{"compound": "Ni₂PdPt", "space_group": "#166", "system": "(112̄0)-oriented surface, t_film = 8.0 Å", "method": "GAM", "magnetization M [μB per atom]": 0.58}
{"compound": "Al₈Ir₂W", "space_group": "#71", "system": "(0 0 1)-oriented surface, t_film = 11.0 Å", "method": "PBEsol", "work function φ [eV]": 4.77}
{"compound": "Ag₂Ba₂Ca₃", "space_group": "#12", "system": "(1 1 0)-oriented surface, t_film = 8.4 Å", "method": "HSE03", "work function φ [eV]": 2.55}
{"compound": "MgGeN2", "space_group": "I-42d", "system": "(110) surface, 10.0 Å film", "method": "r2SCAN", "calculated bandgap energy [eV]": 2.29, "measured": "MgGeN2 (Pna21): band gap = 4.28 eV (film, optical transmittance)"}